DFT results

formula & space group & system & theory & remark & result & experiment \\
\hline
Hg3 Te4 Tl2 & C2/c, monoclinic & - & r²SCAN & - & mean atomic volume 33.9 A^3/atom & volume 31.42 Å³/atom (293 K, diffraction) \\
rhombohedral antimony triiodide & R-3, rhombohedral & on the r2SCAN+rVV10 structure & HSE & - & calculated band gap E_g 2.60 eV & band gap 2.1 eV (single crystal, 295 K, optical absorption) \\
ferroelectric tin thiohypodiphosphate & - & - & B3LYP & it relaxed far from the starting structure & mean atomic volume 45.4 A^3/atom & volume 22.86 Å³/atom (diffraction) \\
Br5 Rb1 Sn2 & I4/mcm, tetragonal & - & vdW-DF3-opt2 & - & calculated band gap E_g 2.26 eV & optical gap 3.08 eV (powder, 295 K, diffuse reflectance) \\